First-principles data

## SrThRh2 (space group Pmmn)
DFT-r2SCAN results
atomic volume: 24.8 Å3/atom

## BaTi6O12 (space group R-3)
DFT-r2SCAN results
atomic volume: 11.7 Å3/atom

## Mn3Si (space group #139)
r2SCANh results
atomic volume: 13.9 Å3/atom
measured: Mn3Si (Fm-3m): volume = 11.71 Å³/atom (diffraction)

## YZr2O5Cl (space group #164)
r2SCAN+rVV10 results
atomic volume: 13.5 Å3/atom

## LiSc2Zr3Pt4AuPb2Sn3 (space group #119)
r2SCAN+rVV10 results
atomic volume: 20.9 Å3/atom

## Ta3Nb2O11ClF (space group #59)
r2SCAN+D4 results
atomic volume: 14.4 Å3/atom

## IrPd4Pt19Cu8 (space group #65)
DFT-r2SCAN results
atomic volume: 14.4 Å3/atom

## Cs2K2Sr2Ti3Ta2O14F2 (space group Fmm2)
r2SCAN+rVV10 results
atomic volume: 13.7 Å3/atom

## TiW3 (space group #225)
DFT-PBEsol results
atomic volume: 15.5 Å3/atom

## HfMo6S14Cl12 (space group #164)
r2SCAN+D4 results
atomic volume: 24.1 Å3/atom

## Er5Pd2Cu2 (space group I4/mmm)
DFT-r2SCAN results
atomic volume: 21.4 Å3/atom

## Ti4V2NiPd (space group Pmmm)
DFT-r2SCAN results
atomic volume: 14.7 Å3/atom

## ordered Hf0.5Zr1.5Fe3Al (space group #156)
DFT-r2SCAN results
atomic volume: 15.2 Å3/atom

## ordered InAs0.25P0.75 (space group #38)
r2SCAN+rVV10 results
atomic volume: 26.1 Å3/atom

## ordered Na0.4Li0.6FeO2 (space group #11)
r2SCAN+U+rVV10 results
atomic volume: 9.6 Å3/atom

## BaSrAs (space group #160)
vdW-DF-cx results
atomic volume: 45.0 Å3/atom

## Ti2Re3Al (space group #194)
DFT-r2SCAN results
atomic volume: 15.8 Å3/atom

## Ba2Pt (space group #166)
r2SCAN+rVV10 results
atomic volume: 44.4 Å3/atom

## In6Ga6O15(AsO4)2 (space group #150)
r2SCAN+rVV10 results
atomic volume: 11.6 Å3/atom

## Hf3SnO2(AsO4)4 (space group #8)
DFT-r2SCAN results
atomic volume: 13.8 Å3/atom

## PrNiSb2 (space group #129)
DFT-r2SCAN results
atomic volume: 24.0 Å3/atom

## V2Mo2O11 (space group #59)
DFT-r2SCAN results
atomic volume: 13.5 Å3/atom

## CoAs (space group Pnma)
DFT-r2SCAN results
atomic volume: 13.2 Å3/atom
measured: volume = 13.52 Å³/atom (diffraction)

## ordered Mg0.75Zn0.25O (space group #51)
DFT-HSE06 results
atomic volume: 9.4 Å3/atom

## Ti2CO (space group #123)
DFT-r2SCAN results
atomic volume: 9.8 Å3/atom

## Zr2CN (space group #129)
DFT-r2SCAN results
atomic volume: 12.6 Å3/atom

## Rh2ZrSn (space group #139)
DFT-r2SCAN results
atomic volume: 16.9 Å3/atom

## Ni3HgN (space group Pm-3m)
DFT-r2SCAN results
atomic volume: 11.3 Å3/atom

## Ca5Mn2O8 (space group #71)
r2SCAN+U results
atomic volume: 13.3 Å3/atom

## NaZr2NS2 (space group P-3m1)
DFT-r2SCAN results
atomic volume: 16.7 Å3/atom

## SrHf20S12 (space group #10)
DFT-PBEsol results
atomic volume: 19.7 Å3/atom

## Ba2Sc2(B2O5)(BO3)2 (space group #2)
PBE0 results
atomic volume: 12.4 Å3/atom
measured: Ba2Sc2(B2O5)(BO3)2 (C2/c): volume = 12.30 Å³/atom (diffraction)